Calculated properties

GGA-PBEsol gives K2MoO4 (space group Fd-3m) a heat of formation of -2.13 eV/atom. Experimentally, K2MoO4 (C2/m) has a formation enthalpy of -2.218 eV/atom (298.15 K).

r²SCAN predicts that orthorhombic ordered Ta1.5Nb0.5Se5 (space group Pmm2) has a heat of formation of -0.49 eV/atom.